compound & symmetry & system & experiment & method & remark & result \\
\hline
HfTiO$_4$ (hafnium titanium oxide) & I4$_1$/a, no. 88 & fixed HfZrO$_4$ cell & - & rSCAN & - & calculated direct band gap 3.555 eV \\
Mn-Hg-Cd compound Mn$_2$HgCd & Fm-3m, no. 225 & [111] axis strained uniaxially by +2.4% & - & RPBE & - & density of electronic states g(E) within roughly 0.2 eV on either side of the Fermi level 0.557 states/eV per atom; average Fermi velocity 4.288 10⁵ m/s; largest atomic spin magnetic moment 3.726 Bohr magnetons \\
Li$_2$ZrTeO$_6$ & R3, no. 146 & - & a = 5.172, c = 13.847 Å (powder XRD) & r²SCAN & - & lattice parameter a 5.161 Å; lattice constant c 13.89 Å; D$_{calc}$ 5.110 g cm⁻³; mean nearest-neighbour (NN) spacing 1.947 Å \\
19H-SiC & - & +0.5% isotropic strain within the (10-10) plane & - & r²SCAN & - & energy difference ΔE with respect to the unstrained lattice 0.892 meV atom⁻¹; average of the two in-plane principal stresses (tension taken as positive) 2.843 GPa \\
Rb4LiF5 & R-3m & - & - & WC & - & ΔH$_f$ -2.8 eV per atom \\
HfTi$_2$SiO$_8$ & Pm, no. 6 & - & - & GW (G0W0 from PBE) & - & calculated electronic band gap 3.5 eV \\
Mg$_3$ZnO$_4$ (magnesium zinc oxide) & C2/m, no. 12 & C2/m ordered phase, 46% dissimilar pairs & - & LDA & - & volume per atom 9 A^3/atom \\
WMoS$_3$Se & P3m1, no. 156 & - & - & PBE+D3(BJ) & doubtful & average electronic part of the relative permittivity 12.72; n$_∞$ (orientational average) 3.566 \\
NaCl-type CeS & - & - & density 5.93 g/cm³ (cubic), a = 5.78 Å (NaCl type) & PBEsol & - & D$_{calc}$ 6.522 g cm⁻³; mean nearest-neighbour (NN) spacing 2.799 Å; lattice parameter a 5.597 Å; average distance from the Ce site to its 6 nearest neighbors 2.799 Å \\
Ti3VSi4 & Pm & - & - & PBEsol & - & volume per atom 14 A^3/atom \\
InGaSe$_2$ (indium gallium selenide) & - & two-dimensional (2D) nanosheet, in-plane uniaxial ε = -1.6%, ⊥ shortest lattice translation & - & PBE & - & calculated direct band gap 1.587 eV \\
CsSb$_2$Se$_4$ & P-1, no. 2 & +3% isotropic strain within the (001) plane & - & HSEsol & - & calculated direct band gap 1.797 eV \\
WMoSe$_4$ (tungsten molybdenum selenide) & P-6m2, no. 187 & - & Mo0.5W0.5Se2 (monolayer, P63/mmc): optical gap 1.57 eV (monolayer, 300 K, photoluminescence) & LDA (VWN) & - & calculated electronic band gap 0.8 eV \\
GaP (gallium phosphide) & R-3m, no. 166 & -1.5% isotropic strain within the (0001) plane & unstrained GaP (F-43m): volume 20.24 Å³/atom (diffraction) & PBEsol & - & volume per atom 20 A^3/atom \\
Sr2ZrRuO6 & C2/m & - & - & SevenNet-0 (machine-learned potential) & without LO-TO splitting & highest optical phonon frequency at Γ 743 cm^-1 \\
Ge$_6$SSe$_2$Te$_3$ & C2/m, no. 12 & at 1.5 gigapascals & - & PBE & - & lattice parameter a 7.054 Å; lattice parameter b 12.21 Å; lattice constant c 7.023 Å; D$_{calc}$ 5.874 g cm⁻³; mean nearest-neighbour (NN) spacing 2.814 Å; minimum first-shell coordination distance d$_{min}$ of Se 2.819 Å \\
LiNbCl6 & R-3 & -2.4% uniaxial strain along [0001] & - & vdW-DF & - & m$_e$* 1.85 m0 \\
MnTe (manganese telluride) & Cmc2$_1$, no. 36 & - & - & WC & - & magnetic moment per atom 0.0 Bohr magnetons per atom \\
Bi2TiAlO6 & R3 & - & - & PBEsol & - & density of electronic states g(E) within roughly 0.2 eV on either side of the Fermi level 0.332 states/eV per atom \\
Ni-Cu-Al compound Ni$_2$Cu$_3$Al & Pm, no. 6 & +2.4% isotropic strain within the (001) plane & - & PBE & - & volume per atom 12 A^3/atom \\
InScN$_2$ (indium scandium nitride) & P-4m2, no. 115 & -0.5% isotropic strain within the (001) plane & - & PBEsol & - & lattice parameter a 3.482 Å; lattice constant c 4.882 Å; D$_{calc}$ 5.268 g cm⁻³; mean nearest-neighbour (NN) spacing 2.108 Å; minimum first-shell coordination distance d$_{min}$ of In 2.164 Å; distance from indium to the furthest atom in its first coordination sphere 2.164 Å \\
Mn-Co-Pt compound MnCoPt & I4mm, no. 107 & +0.5% isotropic strain within the (100) plane & - & PBEsol & - & lattice constant c 8.895 Å; D$_{calc}$ 13.58 g cm⁻³; mean nearest-neighbour (NN) spacing 2.466 Å; minimum first-shell coordination distance d$_{min}$ of Pt 2.596 Å; distance from platinum to the furthest atom in its first coordination sphere 2.936 Å; lattice strain Δd/d$_0$ of the (100) planes -1.023 % \\
L12 Au$_3$Ni & - & - & - & PBE & doubtful & density of electronic states g(E) within roughly 0.2 eV on either side of the Fermi level 0.631 states/eV per atom \\
1T-NbSe$_2$ & - & - & - & PBE+D3(BJ) & without LO-TO splitting & highest optical phonon frequency at Γ 310 cm^-1 \\